Simulation summary

## Bi2O3 [R3m]
GLLB-SC results
theoretical band gap: 4.33 eV
expt.: Bi2O3 (P21/c): band gap 2.9 eV

## InKS [Pnma]
DFT-r2SCAN results
theoretical band gap: 0.00 eV

## V8Mo3Nb [P-4m2]
DFT-PBEsol results
theoretical band gap: 0.00 eV

## Cu4ZrMg [F-43m]
DFT-HSE06 results
theoretical band gap: 0.00 eV

## NbW2 [Cmmm]
PET-OMat-S (machine-learned potential) results
energy of formation: -0.04 eV per atom

## Cu2BeBr4 [I-42m]
GFN1-xTB (tight binding) results
mean electron mass: 0.30 electron masses

## Cr2Ti [Fd-3m], (001) biaxial strain, ε = +3%
OFR2 results
volume: 13.3 Å³ per atom
expt.: unstrained Cr2Ti (P63/mmc): volume 14.05 Å³/atom (diffraction)

## NbHfSi [Ima2], constrained to the HfWSi lattice
DFT-r2SCAN results
mean distance to the nearest neighbour: 2.609 Å
mean distance from the Nb site to its 4 nearest neighbours: 2.640 Å

## PdCoSi4 [R-3m]
DFT-r2SCAN results
theoretical band gap: 0.00 eV

## Zn2Ni6N [Fm-3m]
DFT-r2SCAN results
density of states within about 0.2 eV of the Fermi level: 0.642 states/eV per atom

## Mo2Ta2Se5Te3 [P3m1]
mTASK results
density of states within about 0.4 eV of the Fermi level: 0.102 states/eV per atom
spin polarisation near the Fermi level: -39.41 %
largest spin moment on one atom: 0.692 μB

## InAl3P2Sb2 [P-4m2]
DFT-r2SCAN results
lowest optical phonon at the zone centre (negative if imaginary): 61.77 cm⁻¹

## WZrS2Te2 [P3m1], 2 GPa
DFT (LDA) results
density of states within about 0.2 eV of the Fermi level: 0.566 states/eV per atom

## PbTlYI6 [P312]
PBE0 results
volume: 47.6 Å³ per atom

## In4BaGeSi2 [P4/mmm]
DFT-r2SCAN results
volume: 26.1 Å³ per atom

## GaB3As3Sb [P3m1]
DFT-HSE06 results
theoretical band gap: 0.57 eV

## CoPS [Pmn21], -1% uniaxial strain along [100]
DFT (LDA) results
volume: 12.8 Å³ per atom

## Ru2LuP2 [I4/mmm]
DFT-PBEsol results
bulk modulus: 195 GPa

## AlCuBaSi2 [I-4m2], uniaxially strained by -0.8% along [001]
DFT-HSE06 results
remark: without LO-TO splitting
top optical phonon: 379 cm⁻¹

## Ga6InP7 [R3m], 2 GPa
DFT-HSE06 results
theoretical band gap: 1.91 eV

## L21 SnCo2Mn, [110]–[001] shear strain: +3.38%
DFT-HSE06 results
remark: doubtful
lowest optical phonon at the zone centre (negative if imaginary): 146.1 cm⁻¹

## SnFeSi [I4/mmm]
LAK results
density of states within about 0.4 eV of the Fermi level: 0.394 states/eV per atom
spin polarisation near the Fermi level: -35.20 %
largest spin moment on one atom: 1.548 μB

## MgScCu4 [F-43m], +1% uniaxial strain along [111]
DFT-r2SCAN results
density of states within about 0.2 eV of the Fermi level: 0.490 states/eV per atom
energy relative to the unstrained cell: 0.822 meV/atom
uniaxial stress, positive in tension: 1.783 GPa

## ScInSb2Se6 [R3m]
rVV10 results
remark: doubtful: the gap is so narrow that the bands may be inverted
mean electron mass: 0.35 electron masses

## CdBeSSe [Pmm2]
DFT-PBEsol results
volume: 20.4 Å³ per atom

## ordered In0.5Ga0.5Se [P3m1], 1 GPa
PET-MAD-S 1.6+D3(BJ) (machine-learned potential) results
volume: 26.0 Å³ per atom

## PtNi2Co6Ti3 [C2/m]
DFT-PBEsol results
density of states within about 0.4 eV of the Fermi level: 1.006 states/eV per atom
spin polarisation near the Fermi level: -41.02 %
highest zone-centre vibration of the computed cell: 304.3 cm⁻¹
largest spin moment on one atom: 0.924 μB
energy of mixing from TiCo2Pt and TiCo2Ni in the P4/mmm structure: 12.50 meV/atom

## GaIn3As2P2 [Pmm2]
DFT-PBEsol results
highest zone-centre vibration of the computed cell: 329.5 cm⁻¹
energy of mixing from In3GaP4 and In3GaAs4 in the Pmm2 structure: 5.107 meV/atom

## Ru4C2SSe [P-6m2]
DFT-r2SCAN results
density of states within about 0.2 eV of the Fermi level: 0.591 states/eV per atom

## SrMgZrPt2 [I-4m2]
DFT-HSE06 results
remark: without LO-TO splitting
top optical phonon: 297 cm⁻¹

## V2BiYO8 [I-4m2]
PET-OMAD-S (machine-learned potential) results
transverse speed of sound in a polycrystal: 2.794 km/s
elastic Debye temperature: 391.2 K

## Ag3Pd2Mg3 [P-62m]
DFT-PBEsol results
remark: without LO-TO splitting
top optical phonon: 300 cm⁻¹